* wurtzite cadmium sulfide in #186, -1.5% uniaxial strain along [1-100]: HISS+SOC theoretical bandgap energy 2.65 eV; vs experiment: unstrained CdS (P63mc): band gap = 2.42 eV (bulk)
* ZnPb3S3Se in R3m, on the lattice of SnPb3S3Se: TASK (remark: doubtful: a control may not isolate what it is meant to, or may not be quite as described) theoretical bandgap energy 1.50 eV
* ordered GaP₀.₂As₀.₈ in #119, +1.6% biaxial strain in the (001) plane: TM (remark: doubtful: the cell may not be fully relaxed) theoretical bandgap energy 0.86 eV; vs experiment: unstrained GaP0.2As0.8 (alloy, F-43m): band gap = 1.62 eV (300 K)
* W₂Mo₂S₇Se in #156, +1.5% biaxial strain in the (0001) plane: SCAN0 theoretical bandgap energy 1.67 eV
* rocksalt hafnium carbide, +3% biaxial strain in the (111) plane, other dimensions held: HISS+SOC theoretical bandgap energy 0.00 eV
* Zn₂GeTe₄ in #121, +0.75% uniaxial strain along [100]: B3PW91 theoretical bandgap energy 1.74 eV
* InB₃P₂As₂ in #8: rev-vdW-DF2 theoretical bandgap energy 0.00 eV
* LiBa4CuC2O10 in I-42m, -0.75% uniaxial strain along [100]: GLLB-SC theoretical bandgap energy 2.27 eV
* Ba₂CuNiGe₆ in #38: AM05 theoretical bandgap energy 0.00 eV
* ZrO2 in Pca21, -1% biaxial strain in the (010) plane: rVV10 theoretical bandgap energy 3.90 eV; vs experiment: unstrained ZrO2 (phase not stated): band gap = 5.8 eV (indirect)
* MgCd2ZnTe4 in P-42m: LDA theoretical bandgap energy 0.91 eV
* NiAl₂ in #65: HSE06 theoretical bandgap energy 0.00 eV
* CaB2HfO6 in R-3c: DD-PBE0 theoretical bandgap energy 8.47 eV
* ordered Sn₀.₅Si₂.₅P₄ in #6: mTASK (remark: doubtful: the cells may differ in a second way, such as a distortion that only some of them made, so their differences needn't come from the stated change) theoretical bandgap energy 0.81 eV
* In₂Ga in #12, on the lattice of In2Sn: SG4 theoretical bandgap energy 0.00 eV
* NbMo2Si6 in C222, -1% biaxial strain in the (001) plane: HSE06 theoretical bandgap energy 0.00 eV
* Al₄GaNPAs₃ in #8: LC-ωPBE theoretical bandgap energy 5.68 eV
* Mg2Sc2MoWO8 in C2/m, at 5 GPa: r2SCAN (remark: not the ground state) theoretical bandgap energy 0.68 eV
* CoRhFeGa in #47: HSE06 theoretical bandgap energy 0.00 eV
* ScAlO3 in P21/m: vdW-DF-C09 theoretical bandgap energy 4.80 eV
* ordered Ta₀.₇₅Nb₀.₂₅Rh in #139: r2SCAN theoretical bandgap energy 0.00 eV
* TiNbMo₂ in #225: PBEsol theoretical bandgap energy 0.00 eV
* TaW₂Mo in #6: PBEsol theoretical bandgap energy 0.00 eV
* TiZn3 in P63/mmc: r2SCAN theoretical bandgap energy 0.00 eV